Calculated properties

HISS gives zircon-type ScVO4 in I41/amd (at 4 GPa) a lowest zone-center optical phonon frequency (negative if imaginary) of 102.8 1/cm.
MACE-MPA-0 (machine-learned potential) gives ordered Mg$_{0.2}$Cd$_{0.8}$O in I$\bar{4}$, #82 ([001] axis strained uniaxially by -2.25%) (remark: without LO-TO splitting) a maximum zone-center phonon frequency (no LO-TO splitting) of 478 1/cm.
HSE06 gives In$_{2}$Ga$_{2}$NSb$_{3}$ in P3m1, #156 a lowest zone-center optical phonon frequency (negative if imaginary) of 26.81 1/cm.
r2SCAN gives ScPt$_{2}$Zn$_{3}$ in P6/mmm, #191 (biaxially strained by +0.5% in the (0001) plane) a cell volume per atom of 16.2 A^3/atom.
PBEsol predicts that HfCuSn in P6$_{3}$mc, #186 ([1$\bar{1}$00] axis strained uniaxially by +2%) has a cell volume per atom of 18.1 A^3/atom.
r2SCAN+D3(BJ) gives wurtzite-derived Mg$_{2}$PN$_{3}$ ([001] axis strained uniaxially by +0.5%) a static dielectric constant of 9.1.
revPBE0 gives CsScMnCl$_{6}$ in P312, #149 a computed VBM–CBM gap of 5.52 eV.
mBEEF gives LaTi2PdRh in Fmm2 a mean density of states in a window of roughly ±0.4 eV centred on E$_{F}$ of 0.856 states/eV per atom and a mixing enthalpy with respect to I4/mmm LaTi$_{2}$Rh$_{2}$ and I4/mmm LaTi$_{2}$Pd$_{2}$ of -15.22 meV atom⁻¹.
r2SCAN predicts that In$_{4}$AsP$_{2}$Te in Cmmm, #65 has a formation enthalpy of -0.15 eV per atom.
GFN1-xTB (tight binding) predicts that Ga5AlP6 in P31m has a cell volume per atom of 22.3 A^3/atom.
r2SCAN+SOC predicts that CuGaW2O6 in R3 (+1.6% biaxial strain in the (0001) plane, other dimensions held) has a mean density of states in a window of roughly ±0.2 eV centred on E$_{F}$ of 0.531 states/eV per atom, a total energy per atom referenced to zero strain of 7.128 meV atom⁻¹ and a mean in-plane stress σ$_{∥}$ (positive = tensile) of 6.420 GPa.
r2SCAN predicts that quartz-type germanium dioxide (biaxially strained by -1.5% in the (0001) plane) has a total energy per atom referenced to zero strain of 1.464 meV atom⁻¹ and a mean in-plane stress σ$_{∥}$ (positive = tensile) of -1.178 GPa.
PBEsol predicts that CsTlIn$_{2}$I$_{4}$ in P2/m, #10 ([010] axis strained uniaxially by +0.5%) has an ε$_{∞}$ (isotropic average) of 5.604 and a zero-frequency electronic refractive index (directional average) of 2.367.
r2SCAN predicts that AgCuBi in C2/m has a computed VBM–CBM gap of 0.00 eV.
r2SCAN gives CaRu$_{2}$Sb$_{2}$ in I4/mmm, #139 (same cell size and shape as LaRu$_{2}$Sb$_{2}$) a lowest zone-center optical phonon frequency (negative if imaginary) of 100.1 1/cm, a 300 K lattice-scattering resistivity in the basal plane of 30.20 μΩ·cm, a phonon resistivity ρ$_{ph}$ parallel to c at room temperature of 16.33 μΩ·cm, a λ$_{ep}$ of 0.251 and a mean free path l$_{e}$ of conduction electrons at room temperature of 9.893 nm.
SevenNet-0 (machine-learned potential) predicts that PbGe2Te3 in Cm (+1% biaxial strain in the (001) plane) (remark: doubtful: it relaxed to a cell whose proportions differ from the given one's by over 8%) has a cell volume per atom of 31.1 A^3/atom.
r2SCAN+D3(BJ)-ATM predicts that Na$_{2}$CdSnS$_{4}$ in I$\bar{4}$, #82 has a frequency of the highest optical mode at Γ in the computed cell of 355.4 1/cm.
PBEsol predicts that CsCl-type RuTi has a frequency of the highest optical mode at Γ in the computed cell of 296.5 1/cm, a ν (Hill average) of 0.288, a longitudinal acoustic velocity (polycrystalline average) of 6.657 km/s, a v$_{t}$ (polycrystal) of 3.632 km/s and a θ$_{D}$^el of 499.2 K.
PBEsol gives Ag$_{2}$ZrP$_{2}$ in P$\bar{3}$m1, #164 a mean density of states in a window of roughly ±0.2 eV centred on E$_{F}$ of 0.125 states/eV per atom, a modulus of rigidity (Hill average) of 51.94 GPa, a VRH-averaged elastic modulus E of 136.3 GPa, a c$_{11}$ of 196.4 GPa, a c$_{12}$ of 91.28 GPa and a c$_{13}$ of 89.11 GPa.
r2SCAN predicts that hexagonal iron germanide in P6/mmm, #191 (+3% biaxial strain parallel to (10$\bar{1}$0), zero out-of-plane strain) (remark: without LO-TO splitting) has a maximum zone-center phonon frequency (no LO-TO splitting) of 283 1/cm. As measured, unstrained FeGe (cubic B20, P213) has a highest zone-centre phonon of 290 cm⁻¹ (single crystal, far-infrared reflectivity).
PET-OMat-S (machine-learned potential) gives Ni$_{2}$SnPb$_{7}$ in C2, #5 a formation enthalpy of 0.08 eV per atom.
HSE06 predicts that eta-AuSn$_{4}$ in Ccce, #68 (biaxially strained by +1.6% in the (001) plane) has a lowest zone-center optical phonon frequency (negative if imaginary) of 33.63 1/cm.
r2SCAN+rVV10 gives Sc2CrAuC in P4/mmm (at 4 GPa) a net magnetization of 0.49 μ_B/atom.
r2SCAN predicts that NaBe$_{4}$As$_{3}$ in P4/mmm, #123 has a cell volume per atom of 16.4 A^3/atom.